Calculated properties

Compound, Theory, Result, experimental value
beta-B2HfO5, revPBE, elastic constant C33 406 GPa; elastic constant C44 140 GPa; elastic constant C66 111 GPa, -
AlNTi2 MAX phase, r²SCAN+rVV10, bulk modulus 170 GPa, "bulk modulus = 169 GPa (powder, synchrotron X-ray diffraction in a diamond anvil cell to about 50 GPa)"